{"formula": "hafnium zirconate (HfZrO4)", "sg": "P-4m2", "case": "on the lattice of HfTiO4", "xc": "HSE", "theoretical energy gap [eV]": 5.93}
{"formula": "TiNiSi-type NiMnGe", "case": "+1.2% uniaxial strain along [010]", "xc": "GGA-PBE", "theoretical energy gap [eV]": 0.00}
{"formula": "Zr5C2N3", "sg": "C2/m", "case": "on the lattice of Ti5C2N3", "xc": "r²SCAN", "theoretical energy gap [eV]": 0.00}
{"formula": "Pt2HfSr", "sg": "Amm2", "xc": "vdW-DF-C09", "theoretical energy gap [eV]": 0.00}
{"formula": "GaInPAs", "sg": "R3m", "xc": "LDA", "theoretical energy gap [eV]": 0.35}
{"formula": "lutetium monosilicide (LuSi)", "sg": "Cmcm", "xc": "r²SCAN", "theoretical energy gap [eV]": 0.00, "experiment": "band gap 0 eV (metallic, no gap)"}
{"formula": "AlInPAs", "sg": "Pmm2", "case": "-1% uniaxial strain along [100]", "xc": "PBEsol+D3(BJ)", "theoretical energy gap [eV]": 1.00}
{"formula": "Sn3HfS7Se", "sg": "P3m1", "case": "on the lattice of TiSn3S7Se", "xc": "LDA", "theoretical energy gap [eV]": 0.23}
{"formula": "BST 50/50 (BaSrTi2O6)", "sg": "Pm", "case": "-1.5% uniaxial strain along [100]", "xc": "LDA+U", "theoretical energy gap [eV]": 2.19, "experiment": "Ba0.5Sr0.5TiO3 (alloy, Pm-3m): optical gap 3.2 eV (film, spin-coated at 8000 rpm on Si(100), annealed 850 C, reflectance Tauc plot)"}
{"formula": "SnGeBi4Se8", "case": "sheet, -1.2% biaxial strain in its plane", "xc": "HSE", "theoretical energy gap [eV]": 0.39}
{"formula": "Co11Ru", "sg": "Pmm2", "case": "-3% biaxial strain in the (001) plane, other dimensions held", "xc": "GGA-PBE", "theoretical energy gap [eV]": 0.00}
{"formula": "half-Heusler yttrium platinum antimonide", "xc": "HSE", "theoretical energy gap [eV]": 0.92, "experiment": "band gap 0.16 eV (high-temperature resistivity)"}
{"formula": "Ni2Ag3Cu2Ga", "sg": "Pmmm", "xc": "LDA", "theoretical energy gap [eV]": 0.00}
{"formula": "SnHfS2Se2", "case": "nanosheet, -1.5% uniaxial strain in its plane, at right angles to a shortest lattice vector", "xc": "r²SCAN", "theoretical energy gap [eV]": 0.00}
{"formula": "Li5PS4Cl2", "sg": "Amm2", "case": "-1% biaxial strain in the (001) plane", "xc": "HSE06@PBE", "theoretical energy gap [eV]": 3.89}
{"formula": "Al4ZnPt", "sg": "I422", "case": "-0.8% uniaxial strain along [001]", "xc": "GGA-PBEsol", "theoretical energy gap [eV]": 0.00}
{"formula": "hawleyite (cadmium monosulfide)", "case": "-0.75% biaxial strain in the (110) plane", "xc": "PBE0", "theoretical energy gap [eV]": 2.61, "experiment": "unstrained CdS (sphalerite, F-43m): band gap 2.42 eV (298 K)"}
{"formula": "SiGe", "sg": "P-6m2", "case": "+0.8% biaxial strain in the (0001) plane", "xc": "GW (G0W0 from PBE)", "theoretical energy gap [eV]": 0.85, "experiment": "Si0.5Ge0.5 (alloy, amorphous): optical gap 1.45 eV (film, hydrogenated a-Si,Ge:H, about 50 at.% Ge, glow discharge, Tauc plot)"}
{"formula": "K2Ge2Se5", "sg": "P2_1/m", "case": "+4.5% shear strain between [001] and [010]", "xc": "PBE+rVV10L", "remark": "doubtful: the k-points may have missed a band edge, or a crossing of bands", "theoretical energy gap [eV]": 1.75}
{"formula": "ZnSnO2", "sg": "Imma", "xc": "LDA", "theoretical energy gap [eV]": 1.33}
{"formula": "GaAsP2Se6", "sg": "P2_1", "case": "+2% biaxial strain in the (100) plane", "xc": "r²SCAN", "theoretical energy gap [eV]": 0.65}
{"formula": "ZrHf3O8", "sg": "P-42m", "case": "+1.6% biaxial strain in the (001) plane", "xc": "GGA-PBE", "theoretical energy gap [eV]": 4.19}
{"formula": "pyrochlore cadmium pyrotantalate", "xc": "r2SCAN0", "theoretical energy gap [eV]": 4.72, "experiment": "band gap 3.35 eV"}
{"formula": "In4SbAs3", "sg": "P-43m", "case": "+3% biaxial strain in the (001) plane", "xc": "RPBE", "theoretical energy gap [eV]": 0.00}